Computed values

DFT-r2SCAN gives B1 HfN an elastic stiffness coefficient c44 of 127.7 GPa, a Poisson's ratio (Voigt–Reuss–Hill average) of 0.254, a longitudinal wave speed cL in a polycrystal of 6.057 km/s, a vt (polycrystal) of 3.479 km/s and an elastic Debye temperature θD of 508.4 K. As measured, it has a C44 of 150 GPa (295 K, neutron scattering), a Poisson's ratio of 0.28 (sound velocity) and a Debye temperature of 291 K (NaCl type, 298 K, diffraction, X-ray Debye-Waller factors).
PET-OMat-S (machine-learned potential) gives V2CsP2 (space group No. 139) an elastic stiffness coefficient c44 of 19.85 GPa, a Poisson's ratio (Voigt–Reuss–Hill average) of 0.258, a longitudinal wave speed cL in a polycrystal of 3.950 km/s, a vt (polycrystal) of 2.257 km/s and an elastic Debye temperature θD of 259.7 K.
DFT-PBEsol gives fcc Pt an elastic stiffness coefficient c44 of 78.09 GPa, a Poisson's ratio (Voigt–Reuss–Hill average) of 0.394, a longitudinal wave speed cL in a polycrystal of 4.185 km/s, a vt (polycrystal) of 1.749 km/s and an elastic Debye temperature θD of 238.8 K. As measured, Pt (Fm-3m) has a C44 of 76 GPa (fcc), a Poisson's ratio of 0.39 (298 K, annealed), a longitudinal speed of sound of 4152 m/s (polycrystal), a transverse speed of sound of 1.67 km/s (298 K) and a Debye temperature of 220 K (298 K, calorimetric, from heat capacity).
Stillinger-Weber (force field) gives CdHgZn6S8 (space group P3m1) an elastic stiffness coefficient c44 of 24.23 GPa, a Poisson's ratio (Voigt–Reuss–Hill average) of 0.344, a longitudinal wave speed cL in a polycrystal of 5.037 km/s, a vt (polycrystal) of 2.459 km/s and an elastic Debye temperature θD of 298.1 K.
SevenNet-l3i5 (machine-learned potential) gives VLi3Te3S (space group No. 160) an elastic stiffness coefficient c44 of 5.91 GPa.
MACE-MPA-0 (machine-learned potential) gives MnLa2N2Cl2 (space group No. 139) (remark: doubtful: it relaxed to a cell whose proportions differ from the given one's by over 8%) an elastic stiffness coefficient c44 of 15.20 GPa, a Poisson's ratio (Voigt–Reuss–Hill average) of 0.218, a longitudinal wave speed cL in a polycrystal of 3.757 km/s, a vt (polycrystal) of 2.256 km/s and an elastic Debye temperature θD of 276.2 K.
GFN1-xTB (tight binding) predicts that Ge3C (space group No. 115) has an elastic stiffness coefficient c44 of 50.12 GPa, a Poisson's ratio (Voigt–Reuss–Hill average) of 0.290, an empirically predicted hardness HV of 7.060 GPa, a longitudinal wave speed cL in a polycrystal of 5.500 km/s, a vt (polycrystal) of 2.993 km/s and an elastic Debye temperature θD of 377.3 K.
DFT-PBEsol predicts that ThSbS (space group No. 129) has an elastic stiffness coefficient c44 of 42.61 GPa, a Poisson's ratio (Voigt–Reuss–Hill average) of 0.276, a longitudinal wave speed cL in a polycrystal of 4.244 km/s, a vt (polycrystal) of 2.359 km/s and an elastic Debye temperature θD of 270.7 K.
PET-OMat-S (machine-learned potential) gives GeSnSTe (space group P4/mmm) an elastic stiffness coefficient c44 of 12.98 GPa, a Poisson's ratio (Voigt–Reuss–Hill average) of 0.305, a longitudinal wave speed cL in a polycrystal of 4.031 km/s, a vt (polycrystal) of 2.136 km/s and an elastic Debye temperature θD of 237.1 K.
PET-OMat-S (machine-learned potential) gives CGeSi14 (space group P-4m2) an elastic stiffness coefficient c44 of 74.49 GPa, a Poisson's ratio (Voigt–Reuss–Hill average) of 0.224, an empirically predicted hardness HV of 9.298 GPa, a longitudinal wave speed cL in a polycrystal of 8.149 km/s, a vt (polycrystal) of 4.860 km/s and an elastic Debye temperature θD of 600.0 K.
DFT-PBE predicts that Ag (space group No. 225) has an elastic stiffness coefficient c44 of 41.55 GPa, a Poisson's ratio (Voigt–Reuss–Hill average) of 0.363, a longitudinal wave speed cL in a polycrystal of 3.565 km/s, a vt (polycrystal) of 1.655 km/s and an elastic Debye temperature θD of 212.4 K. Experiment gives Ag (Fm-3m) a C44 of 46 GPa (fcc, single crystal), a Poisson's ratio of 0.38 (fcc), a longitudinal speed of sound of 3.65 km/s (polycrystal, 295 K), a transverse speed of sound of 1600 m/s and a Debye temperature of 215 K (representative value).
SevenNet-0 (machine-learned potential) gives BaZrO2 (space group R3m) an elastic stiffness coefficient c44 of 25.67 GPa, a Poisson's ratio (Voigt–Reuss–Hill average) of 0.383, a longitudinal wave speed cL in a polycrystal of 4.716 km/s, a vt (polycrystal) of 2.054 km/s and an elastic Debye temperature θD of 250.2 K.
SevenNet-l3i5+D3(BJ) (machine-learned potential) predicts that Zn3Cd2Te5 (space group No. 160) has an elastic stiffness coefficient c44 of 12.52 GPa, a Poisson's ratio (Voigt–Reuss–Hill average) of 0.352, a longitudinal wave speed cL in a polycrystal of 3.339 km/s, a vt (polycrystal) of 1.594 km/s and an elastic Debye temperature θD of 170.2 K.
MACE-MPA-0 (machine-learned potential) gives Be2HgCdS4 (space group No. 156) an elastic stiffness coefficient c44 of 21.52 GPa, a Poisson's ratio (Voigt–Reuss–Hill average) of 0.329, a longitudinal wave speed cL in a polycrystal of 4.446 km/s, a vt (polycrystal) of 2.243 km/s and an elastic Debye temperature θD of 275.4 K.
PET-OMAD-S (machine-learned potential) gives rhombohedral NbKO3 an elastic stiffness coefficient c44 of 33.06 GPa, a Poisson's ratio (Voigt–Reuss–Hill average) of 0.344, a longitudinal wave speed cL in a polycrystal of 6.233 km/s, a vt (polycrystal) of 3.042 km/s and an elastic Debye temperature θD of 434.2 K.
DFT-r2SCAN predicts that Pd (space group No. 225) has an elastic stiffness coefficient c44 of 63.53 GPa, a Poisson's ratio (Voigt–Reuss–Hill average) of 0.397, a longitudinal wave speed cL in a polycrystal of 4.526 km/s, a vt (polycrystal) of 1.874 km/s and an elastic Debye temperature θD of 256.2 K. In the lab, it shows a C44 of 71.7 GPa (at room temperature, on a single crystal), a Poisson's ratio of 0.39 (fcc, 298 K, annealed), a longitudinal speed of sound of 4.68 km/s, a transverse speed of sound of 1900 m/s (fcc) and a Debye temperature of 275 K (from elastic constants, elastic constants extrapolated to 0 K).
PET-OMat-S (machine-learned potential) gives MoW2VSi8 (space group No. 123) an elastic stiffness coefficient c44 of 172.5 GPa.
MACE-MPA-0 (machine-learned potential) predicts that TaIrCo2 (space group P4/mmm) has an elastic stiffness coefficient c44 of 179.4 GPa, a Poisson's ratio (Voigt–Reuss–Hill average) of 0.286, a longitudinal wave speed cL in a polycrystal of 5.621 km/s, a vt (polycrystal) of 3.079 km/s and an elastic Debye temperature θD of 432.1 K.
PET-MAD-S 1.6 (machine-learned potential) predicts that W3TaCN3 (space group No. 156) has an elastic stiffness coefficient c44 of 111.2 GPa.
DFT-PBE gives GaIn2Sb3 (space group No. 119) (remark: doubtful) an elastic stiffness coefficient c44 of 26.88 GPa, a Poisson's ratio (Voigt–Reuss–Hill average) of 0.277, an empirically predicted hardness HV of 3.086 GPa, a longitudinal wave speed cL in a polycrystal of 3.514 km/s, a vt (polycrystal) of 1.952 km/s and an elastic Debye temperature θD of 199.2 K.
DFT (LDA) gives Al2InAsSb2 (space group No. 156) (remark: doubtful) an elastic stiffness coefficient c44 of 25.28 GPa, a Poisson's ratio (Voigt–Reuss–Hill average) of 0.298, an empirically predicted hardness HV of 3.936 GPa, a longitudinal wave speed cL in a polycrystal of 4.367 km/s, a vt (polycrystal) of 2.342 km/s and an elastic Debye temperature θD of 255.3 K.
PET-MAD-S 1.6 (machine-learned potential) gives CaPdBr6 (space group R-3) an elastic stiffness coefficient c44 of 14.76 GPa, a Poisson's ratio (Voigt–Reuss–Hill average) of 0.305, a longitudinal wave speed cL in a polycrystal of 3.116 km/s, a vt (polycrystal) of 1.651 km/s and an elastic Debye temperature θD of 179.3 K.
PET-OMat-S (machine-learned potential) gives Ni6WTa (space group No. 187) an elastic stiffness coefficient c44 of 75.04 GPa, a Poisson's ratio (Voigt–Reuss–Hill average) of 0.325, a longitudinal wave speed cL in a polycrystal of 5.407 km/s, a vt (polycrystal) of 2.756 km/s and an elastic Debye temperature θD of 400.8 K.
PET-OMat-S+D3(BJ) (machine-learned potential) predicts that TaGaC2 (space group No. 186) has an elastic stiffness coefficient c44 of 35.80 GPa, a Poisson's ratio (Voigt–Reuss–Hill average) of 0.352, a longitudinal wave speed cL in a polycrystal of 5.197 km/s, a vt (polycrystal) of 2.484 km/s and an elastic Debye temperature θD of 349.4 K.
DFT (LDA) predicts that Pb2Sn2Se3Te (space group No. 123) has an elastic stiffness coefficient c44 of 19.04 GPa, a Poisson's ratio (Voigt–Reuss–Hill average) of 0.250, a longitudinal wave speed cL in a polycrystal of 3.622 km/s, a vt (polycrystal) of 2.090 km/s and an elastic Debye temperature θD of 228.2 K.
PET-OMAD-S (machine-learned potential) predicts that GaLiTe2 (space group No. 166) has an elastic stiffness coefficient c44 of 22.64 GPa, a Poisson's ratio (Voigt–Reuss–Hill average) of 0.278, a longitudinal wave speed cL in a polycrystal of 3.309 km/s, a vt (polycrystal) of 1.835 km/s and an elastic Debye temperature θD of 211.6 K.
PET-OMAD-S (machine-learned potential) predicts that Ga3PAsSb (space group No. 156) has an elastic stiffness coefficient c44 of 30.66 GPa, a Poisson's ratio (Voigt–Reuss–Hill average) of 0.268, an empirically predicted hardness HV of 5.157 GPa, a longitudinal wave speed cL in a polycrystal of 4.590 km/s, a vt (polycrystal) of 2.583 km/s and an elastic Debye temperature θD of 298.2 K.
PET-OMat-S (machine-learned potential) gives NiCoNbSi2 (space group No. 119) an elastic stiffness coefficient c44 of 90.55 GPa.
DFT-r2SCAN predicts that α-cristobalite-like CO2 (space group No. 92) has an elastic stiffness coefficient c44 of 208.5 GPa, a Poisson's ratio (Voigt–Reuss–Hill average) of 0.117, a longitudinal wave speed cL in a polycrystal of 10.28 km/s, a vt (polycrystal) of 6.769 km/s and an elastic Debye temperature θD of 1128 K. When CO2 (Pa-3) is measured, the Poisson's ratio is 0.26 (80 K), the longitudinal speed of sound is 2.9 km/s (80 K, sound velocity measurement by Yamashita and Kato), the transverse speed of sound is 1.65 km/s (80 K, sound velocity measurement by Yamashita and Kato) and the Debye temperature is 151.8 K (calorimetric, low-temperature limit).
DFT-PBEsol gives WTeO6 (space group No. 99) an elastic stiffness coefficient c44 of 72.23 GPa, a Poisson's ratio (Voigt–Reuss–Hill average) of 0.251, a longitudinal wave speed cL in a polycrystal of 7.635 km/s, a vt (polycrystal) of 4.401 km/s and an elastic Debye temperature θD of 610.4 K.
PET-MAD-S 1.6 (machine-learned potential) predicts that Al5Ta (space group No. 182) has an elastic stiffness coefficient c44 of 73.56 GPa.
PET-OMAD-S (machine-learned potential) predicts that Cd2SSe (space group P4/mmm) has an elastic stiffness coefficient c44 of 26.75 GPa.